First-principles data

crystal	symmetry	method	remark	result	expt.
MgCdSn2O6	R3	MACE-MPA-0 (machine-learned potential)	-	elastic constant C44 42.42 GPa	-
Ta4WC5	I4/m	PET-OMAD-S (machine-learned potential)	-	elastic constant C44 103.2 GPa	-
zinc silicon nitride	P3m1	PET-OMat-S (machine-learned potential)	-	elastic constant C44 74.75 GPa	-
In7AlN8	P-42m	GFN1-xTB (tight binding)	-	elastic constant C44 39.07 GPa; Poisson's ratio (Hill average) 0.318; Vickers hardness (empirical estimate) 4.944 GPa	-
Mn2CoNi	P4/mmm	MACE-MPA-0 (machine-learned potential)	-	elastic constant C44 127.4 GPa; Poisson's ratio (Hill average) 0.281; longitudinal speed of sound in a polycrystal 5.940 km/s; transverse speed of sound in a polycrystal 3.280 km/s; elastic Debye temperature 471.7 K	-
AgInTe2	P-4m2	MACE-MPA-0 (machine-learned potential)	-	elastic constant C44 15.25 GPa; Poisson's ratio (Hill average) 0.366; longitudinal speed of sound in a polycrystal 2.950 km/s; transverse speed of sound in a polycrystal 1.356 km/s; elastic Debye temperature 139.0 K	AgInTe2 (chalcopyrite, I-42d): Debye temperature 156 K (calorimetric, 0 K value, low-temperature specific heat); AgInTe2 (diamond-like, I-42d): longitudinal speed of sound 3.159 km/s (ceramic, ultrasonic resonance interference), transverse speed of sound 1.516 km/s (ceramic, ultrasonic resonance interference)
yttrium monoaluminate	R-3c	r²SCAN	doubtful: the cell is unstable against strain in DFT	elastic constant C44 125.2 GPa; Poisson's ratio (Hill average) 0.266; longitudinal speed of sound in a polycrystal 8.249 km/s; transverse speed of sound in a polycrystal 4.657 km/s; elastic Debye temperature 713.6 K	YAlO3 (Pnma): longitudinal speed of sound 8.127 km/s (isotropic value from measured K); YAlO3 (perovskite structure, Pnma): transverse speed of sound 4.57 km/s (polycrystal)
Sn2GeSi	P3m1	SevenNet-l3i5 (machine-learned potential)	-	elastic constant C44 18.59 GPa	-
YSc2N3	P-3m1	PET-OMat-S (machine-learned potential)	-	elastic constant C44 132.1 GPa; Poisson's ratio (Hill average) 0.198; longitudinal speed of sound in a polycrystal 8.541 km/s; transverse speed of sound in a polycrystal 5.240 km/s; elastic Debye temperature 740.5 K	-
Mo2CrN3	P-6m2	MACE-MPA-0 (machine-learned potential)	-	elastic constant C44 160.3 GPa; Poisson's ratio (Hill average) 0.305	-
MnNiAs2O6	R3m	PET-OMat-S (machine-learned potential)	-	elastic constant C44 26.17 GPa; highest zone-centre vibration of the computed cell 717.9 cm⁻¹; Poisson's ratio (Hill average) 0.292; longitudinal speed of sound in a polycrystal 5.189 km/s; transverse speed of sound in a polycrystal 2.811 km/s; elastic Debye temperature 399.1 K	-
Ga2Al2Sb3As	P3m1	PET-MAD-S 1.6 (machine-learned potential)	-	elastic constant C44 26.65 GPa; highest zone-centre vibration of the computed cell 339.4 cm⁻¹	-
iron palladium	R-3m	PET-OMat-S (machine-learned potential)	-	elastic constant C44 60.33 GPa; Poisson's ratio (Hill average) 0.327; longitudinal speed of sound in a polycrystal 4.984 km/s; transverse speed of sound in a polycrystal 2.528 km/s; elastic Debye temperature 351.0 K	-
Sn2Ge3Si3	P3m1	PET-OMat-S (machine-learned potential)	-	elastic constant C44 31.21 GPa; Poisson's ratio (Hill average) 0.241; Vickers hardness (empirical estimate) 5.449 GPa	-
TiMoC	P3m1	PBE	-	elastic constant C44 12.99 GPa	-
ZrSn3S8	R-3m	SevenNet-0+D3(BJ) (machine-learned potential)	-	elastic constant C44 17.11 GPa; Poisson's ratio (Hill average) 0.282	-